vdW-DF gives IrAlO4 (P-421m) a density of states within about 0.4 eV of the Fermi energy of 0.362 states/eV per atom.
DFT-r2SCAN predicts that Pd8Ga6SnGe (R3) (+1% biaxial strain in the (0001) plane, other dimensions held) has a density of states within about 0.4 eV of the Fermi energy of 0.208 states/eV per atom, an E_strained − E_unstrained of 2.834 meV per atom and a half-trace of the in-plane stress tensor (compression negative) of 2.884 GPa.
SCAN+rVV10 predicts that TaSn2PtS8 (P2/m) (remark: doubtful: the average over energy may be far from the value at the Fermi level itself, and can even change the other way) has a density of states within about 0.4 eV of the Fermi energy of 0.234 states/eV per atom.
MS-B86bl gives PdNi12Ag3 (P4/mmm) a density of states within about 0.4 eV of the Fermi energy of 1.097 states/eV per atom, a degree of spin polarisation around EF of -67.04 % and a largest single-site spin moment (m_max) of 0.799 μB.
DFT-r2SCAN gives Mn2PdAu3 (Cmmm) a density of states within about 0.4 eV of the Fermi energy of 0.385 states/eV per atom and a largest single-site spin moment (m_max) of 4.169 μB.
vdW-DF-cx predicts that Ta2WN3 (P3) (-4.5% biaxial strain in the (0001) plane, other dimensions held) has a density of states within about 0.4 eV of the Fermi energy of 0.374 states/eV per atom.
N12 gives Ta2TiWCo8 (P-4m2) (at 8 GPa) a density of states within about 0.4 eV of the Fermi energy of 1.553 states/eV per atom, a degree of spin polarisation around EF of -6.44 % and a largest single-site spin moment (m_max) of 0.235 μB.
DFT-PBEsol gives La4Ni8AgPtSb6 (I-42m) a density of states within about 0.4 eV of the Fermi energy of 0.630 states/eV per atom.
BLYP predicts that TiNiAl6 (C2) has a density of states within about 0.4 eV of the Fermi energy of 0.412 states/eV per atom.
DFT-HSE06 gives Cu2InSeS2 (Cc) a density of states within about 0.4 eV of the Fermi energy of 0.373 states/eV per atom.
HISS gives Co7Ni5 (Pmm2) (+3% uniaxial strain along [001], other dimensions held) a density of states within about 0.4 eV of the Fermi energy of 0.260 states/eV per atom, a degree of spin polarisation around EF of -18.43 % and a largest single-site spin moment (m_max) of 2.312 μB.
DFT-PBEsol gives Fe7InCN (P4/nmm) a density of states within about 0.4 eV of the Fermi energy of 1.134 states/eV per atom, a degree of spin polarisation around EF of -27.54 %, a largest single-site spin moment (m_max) of 3.080 μB and an energy relative to the ordered F-43m structure of 1.719 meV per atom.
DFT-r2SCAN predicts that Ta3Nb5N8 (P3m1) has a density of states within about 0.4 eV of the Fermi energy of 0.097 states/eV per atom.
DFT-HSE06 predicts that ScMo2AlIn3 (Cmmm) (Cmmm order with 25% unlike pairs) has a density of states within about 0.4 eV of the Fermi energy of 0.416 states/eV per atom.
rev-vdW-DF2 predicts that V2Pt3S3Se7 (P3m1) has a density of states within about 0.4 eV of the Fermi energy of 0.477 states/eV per atom, a degree of spin polarisation around EF of 64.51 % and a largest single-site spin moment (m_max) of 1.423 μB.
In experiments on unstrained ZnV2O4 (I41/amd), the ordered moment is 0.65 μB (for V, 1.8 K, neutron powder diffraction). DFT-r2SCAN predicts that tetragonal spinel ZnV2O4 (+3% biaxial strain in the (001) plane) has a density of states within about 0.4 eV of the Fermi energy of 0.543 states/eV per atom and a largest single-site spin moment (m_max) of 1.675 μB.